Computed values

NbRh4Al5 (space group P4/mmm) was studied in LDA, where its formation energy equals -0.95 eV/atom.

Within MACE-MPA-0 (machine-learned potential), CuHgInTe3 (copper mercury indium telluride) (space group Cm) is found to have a bulk modulus of 40 GPa.

intermetallic Ca2CuRh3 (space group R-3m) was studied in PBEsol+DMFT, where its largest lasting moment of a d shell in the paramagnet equals 0.177 μB, its largest instantaneous moment of a d shell equals 1.128 μB and its mass enhancement of the quasiparticles equals 1.297.

CdHg2Zn2S5 (cadmium mercury zinc sulfide) (space group R3m) (at the lattice parameters of CdHg2Zn2Se5) was studied in HSE06, where its theoretical band gap equals 1.01 eV.

Within PET-OMAD-S+D3(BJ) (machine-learned potential), dry ice (CO2) (under 1.5 GPa pressure) is found to have a volume of 12.7 Å³/atom. As measured, CO2 (Pa-3) at ambient pressure has a volume of 14.82 Å³/atom (150 K, diffraction).

Li8O16SSe3 (space group P2) was studied in HSE06, where its theoretical band gap equals 5.84 eV.

Within rev-vdW-DF2, C3Ge2Pb5 (space group P3m1) is found to have a formation energy of 1.12 eV/atom.

Within SevenNet-0 (machine-learned potential), CdS5Se3Zn7 (space group P3m1) is found to have a lowest optical phonon at the zone centre (negative if imaginary) of 25.78 cm⁻¹.

Within DD-r2SCANH, C2H6Hg (space group P21/c) (+3.38% shear deformation between [001] and [010]) is found to have a theoretical smallest direct gap of 6.899 eV.

Ni8N (space group Fm-3m) (spins ferromagnetic) was studied in PBEsol, where its density of states within about 0.2 eV of the Fermi level equals 1.393 states/eV per atom, its spin polarisation near the Fermi level equals -41.16 % and its largest spin moment on one atom equals 0.604 μB.

C8H5NiS5 (space group P21) (under 1.5 GPa pressure) was studied in r2SCAN+D3(BJ), where its longest distance from Ni to its first shell of neighbours equals 2.125 Å and its change in volume equals -8.609 %.

cubic perovskite NbO3Sr (under 15 GPa pressure) was studied in MS0, where its volume equals 12.3 Å³/atom. Experimentally, NbO3Sr (Pnma) at ambient pressure has a volume of 13.07 Å³/atom (diffraction).

Within rev-vdW-DF2, Cd2Ge2SeTe3 (space group P3m1) is found to have a theoretical band gap of 0.00 eV.

Within HSE06, intermetallic Ag8Ni (space group I4/mmm) (+3% (001) biaxial strain, out-of-plane dimension fixed) is found to have an energy relative to the unstrained cell of 16.64 meV/atom and a mean in-plane stress, positive in tension of 4.803 GPa.

intermetallic BaSr4La (space group Amm2) was studied in HSE06, where its theoretical band gap equals 0.00 eV.

Within PET-OMat-S (machine-learned potential), intermetallic MnVPt6Ni (space group Fmm2) is found to have a bulk modulus of 196 GPa.

Within AM05, Cu2Te2Se (space group C2/m) (remark: doubtful: it includes the strain energy of another functional's geometry) is found to have a formation energy of 0.03 eV/atom.

Within r2SCAN, Ti2CdI4 (titanium cadmium iodide) (space group C2/m) ((001)-plane biaxial strain: -0.8%) is found to have a longest distance from Cd to its first shell of neighbours of 4.077 Å and a strain normal to the (001) plane of 0.215 %.

AsGa5P2Sb2 (space group I-4m2) was studied in HSEsol, where its theoretical band gap equals 0.96 eV.

C7Ge9 (space group P3m1) was studied in r2SCAN+rVV10, where its theoretical band gap equals 0.00 eV.

Within HSE06, La4AlGa3O12 (space group P-1) is found to have a bulk modulus of 179 GPa.

Within r2SCAN, Al2CSi (space group R-3m) is found to have a density of 2.756 g/cm³, a mean distance to the nearest neighbour of 2.141 Å, a lattice constant a of 3.098 Å, a lattice constant c of 20.46 Å and a mean distance from the Si site to its 2 nearest neighbours of 2.395 Å.

Within r2SCAN+D3(BJ), C10H6O6 (space group C2/c) is found to have a lowest optical phonon at the zone centre (negative if imaginary) of 51.50 cm⁻¹.

PbCd3S4 (lead cadmium sulfide) (space group Pm) was studied in PBEsol+D3(BJ), where its mean electron effective mass equals 0.26 m_e.

Within PBEsol, Nb3CrC3 (space group R3m) (+0.75% biaxial strain in the (0001) plane) is found to have a density of states within about 0.2 eV of the Fermi level of 0.326 states/eV per atom, an energy relative to the unstrained cell of 2.274 meV/atom and a mean in-plane stress, positive in tension of 4.258 GPa.

Within HSE06+D3, C28H26Sn2 (space group P-1) (remark: doubtful: two programs disagree under rVV10) is found to have a mean electron effective mass of 3.12 m_e.

Within HISS, CMnN2 (space group P63/mmc) (remark: not the ground state) is found to have a net magnetic moment of 1.25 μB/atom.

Within PBEsol, Y2Se3 (yttrium selenide) (space group Ia-3) is found to have a volume of 28.1 Å³/atom.

intermetallic Ta2CoMo6 (space group C2/m) was studied in PET-OMat-S (machine-learned potential), where its formation energy equals 0.02 eV/atom.

Within r2SCAN+D3(BJ), gray As ((0001)-plane biaxial strain: -1.2%) (remark: without LO-TO splitting) is found to have a highest zone-center phonon frequency of 264 cm-1. When unstrained As (A7, R-3m) is measured, the highest zone-centre phonon is 257 cm⁻¹ (A1g mode, approximate, Raman spectroscopy).

Within LDA, MnBr2 (manganese bromide) (space group C2/m) is found to have a largest spin moment on one atom of 4.690 μB. As measured, MnBr2 (CdI2 type, P-3m1) has an ordered moment of 5 μB (for Mn).

NbV2Sn (space group Ama2) was studied in r2SCAN, where its bulk modulus equals 168 GPa.